Simulation summary

## delta-Y₂S₃ (#11)
LAK results
lattice parameter a: 10.267 angstrom
unit-cell parameter b: 4.072 angstrom
lattice constant c: 17.856 angstrom
angle between the a and c axes: 98.63 °

## CsCl-type TlI (#221)
MS2 results
lattice parameter a: 4.195 angstrom
measured: a = 4.19 Å (B2, red high-temperature modification)

## La₂Ti₂O₇ (#4)
optB88-vdW results
lattice parameter a: 7.805 angstrom
unit-cell parameter b: 5.573 angstrom
lattice constant c: 13.110 angstrom
angle between the a and c axes: 98.61 °
measured: a = 7.81, b = 5.55, c = 13.02 Å (X-ray diffraction, on the paper's own axes)

## K2CuGa3Se6 (C2/c)
BEEF-vdW results
lattice parameter a: 11.269 angstrom
unit-cell parameter b: 11.303 angstrom
lattice constant c: 21.265 angstrom
angle between the a and c axes: 97.69 °

## D022 TiAl₃
r2SCAN+rVV10 results
lattice parameter a: 3.819 angstrom
lattice constant c: 8.549 angstrom
measured: a = 3.84, c = 8.58 Å (D0_22)

## fluorite CdF₂
optB86b-vdW results
lattice parameter a: 5.418 angstrom
measured: a = 5.389 Å (fluorite)

## ErBiW2O9 (Pnma)
HSE06+D3 results
lattice parameter a: 31.651 angstrom
unit-cell parameter b: 5.580 angstrom
lattice constant c: 3.902 angstrom
measured: a = 32.112, b = 5.64, c = 3.958 Å (293 K, diffraction, on the paper's own axes)

## 1T-ZrS₂
PBEsol results
lattice parameter a: 3.629 angstrom
lattice constant c: 5.887 angstrom
measured: a = 3.661, c = 5.815 Å

## K₂Hg(CN)₄ (#227)
PBE results
lattice parameter a: 13.010 angstrom
measured: a = 12.76 Å (spinel)

## orthorhombic CaH₂
SCAN results
lattice parameter a: 5.868 angstrom
unit-cell parameter b: 3.546 angstrom
lattice constant c: 6.742 angstrom
measured: a = 5.945, b = 3.592, c = 6.805 Å (powder X-ray diffraction, on the paper's own axes)

## orthorhombic CrB
optB88-vdW results
lattice parameter a: 2.931 angstrom
unit-cell parameter b: 7.842 angstrom
lattice constant c: 2.912 angstrom
measured: a = 2.978, b = 7.87, c = 2.935 Å (on the paper's own axes)

## β-SrCN₂
optB88-vdW results
lattice parameter a: 3.950 angstrom
lattice constant c: 15.185 angstrom
measured: a = 3.973, c = 15.028 Å (293 K, diffraction)

## marcasite-type RuP₂ (#58)
r²SCAN results
lattice parameter a: 5.115 angstrom
unit-cell parameter b: 5.901 angstrom
measured: a = 5.117, b = 5.891, c = 2.871 Å (diffraction, on the paper's own axes)

## double perovskite Ba₂NiWO₆
BEEF-vdW results
lattice parameter a: 8.172 angstrom
measured: a = 8.067 Å (powder XRD)

## SiI₄ (#205)
revPBE results
remark: it relaxed far from the starting structure
lattice parameter a: 15.654 angstrom
measured: a = 12.01 Å (cubic)

## La₃Si₂ (#127)
r²SCAN results
lattice parameter a: 7.945 angstrom
lattice constant c: 4.474 angstrom
measured: a = 7.87, c = 4.5 Å